formula	space group	case	theory	remark	result	lab value
CrWHfN3	P3m1	-	PW91	not the ground state	magnetization M 0.00 μ_B/atom	-
Sr-Tl compound SrTl	No. 221	-	GGA-PBE	-	stiffness matrix element C44 21.72 GPa; ν_VRH 0.245; polycrystalline P-wave velocity 2.566 km s⁻¹; polycrystalline transverse sound velocity 1.491 km s⁻¹; θD^el 150.7 K	-
SnSSe	C2/m	-1.5% uniaxial strain along [010]	PBE+D3(BJ)	-	volume 23.9 Å³ per atom	-
ZrSiN2O	No. 4	-	PBE+U	doubtful	CBM effective mass 2.52 m_0	-
TiZr2S4Se2	-	sheet	GGA-PBE	-	IP 5.82 eV	-
DyTaO4	P2/c	+2% biaxial strain in the (010) plane	PET-OMat-S (machine-learned potential)	-	volume 12.8 Å³ per atom	unstrained DyTaO4 (P2/c): volume = 12.36 Å³/atom (diffraction)
GaAl2AsSb2	No. 44	-	GGA-PBEsol	-	calculated minimum direct band gap 0.507 eV	-
bcc nickel	-	-	DFT-LDA	-	density of states within about 0.2 eV of the Fermi energy 1.873 states/eV per atom; mean magnitude of the group velocity on the Fermi surface 2.839 10⁵ m/s	-
ordered W0.5Mo0.5Al5	No. 149	-	EAM (force field)	-	stiffness matrix element C44 14.46 GPa	-
silver gallium ditelluride	No. 40	-	GGA-PBEsol	-	ρ 5.982 g cm⁻³; average distance from each atom to its closest neighbor 2.641 Å; lattice parameter a 8.849 Å; lattice parameter b 8.816 Å; cell length c 12.32 Å	AgGaTe2 (chalcopyrite, I-42d): density = 6.05 g/cm³ (X-ray)
WZ indium monophosphide	-	-	DFT-LDA	-	G_Hill 33.94 GPa; isotropic Young's modulus in the Voigt–Reuss–Hill (VRH) scheme 87.98 GPa; stiffness matrix element C11 120.9 GPa; stiffness matrix element C12 52.81 GPa; stiffness matrix element C13 39.67 GPa	InP (F-43m): shear modulus = 33 GPa, Young's modulus = 86 GPa
yttrium aluminum selenide (YAlSe3)	No. 194	-	GGA-PBE	-	calculated band-gap energy 0.15 eV	-
Au-In-Sn compound AuInSn2	No. 187	-	r2SCAN+rVV10	doubtful: it includes the strain energy of another functional's geometry	heat of formation -0.04 eV per atom	-
ordered Hf0.2Zr0.8O2	No. 87	-0.75% biaxial strain in the (001) plane	HSE06@PBE	-	calculated band-gap energy 5.39 eV	-
MnCoNi2	Pmmm	-	GGA-PBEsol	-	heat of formation 0.01 eV per atom	-
CaFeCO2	No. 123	on the lattice of SrFeCO2	GGA-PBE	-	magnetization M 0.35 μ_B/atom	-
ruthenium nickel tin silicide (RuNiSnSi)	No. 31	+2.4% biaxial strain in the (100) plane, other dimensions held	r²SCAN	-	density of states within about 0.2 eV of the Fermi energy 0.440 states/eV per atom	-
GeSiN2O	P21	+1.5% biaxial strain in the (100) plane	GGA-PBE	-	calculated band-gap energy 3.42 eV	-
potassium lanthanum zirconium oxide (KLaZr2O6)	No. 51	+0.75% biaxial strain in the (001) plane	GGA-PBE	doubtful	CBM effective mass 0.73 m_0	-
scheelite-type silver pertechnetate	No. 88	at 3 GPa	GGA-PBE	-	harmonic mean of the directional hole effective masses 2.078 m_0	-
ordered Ge0.5Si0.5O2	No. 31	-	GGA-PBEsol	-	minimum optical phonon frequency ω_min at the Γ point (imaginary modes negative) 177.8 cm^-1	-
Pb2ZrHfO6	P4mm	-	PBE+U	-	calculated band-gap energy 2.26 eV	-
gadolinium orthoniobate	No. 65	-	GGA-PBE	-	ρ 6.268 g cm⁻³; average distance from each atom to its closest neighbor 2.042 Å; lattice parameter a 7.035 Å; lattice parameter b 7.252 Å; cell length c 3.263 Å; mean Gd-site bond distance (CN = 6) 2.293 Å	-
Ca2Zn2S3Se	No. 156	-	PBE+D3	-	calculated band-gap energy 1.57 eV	-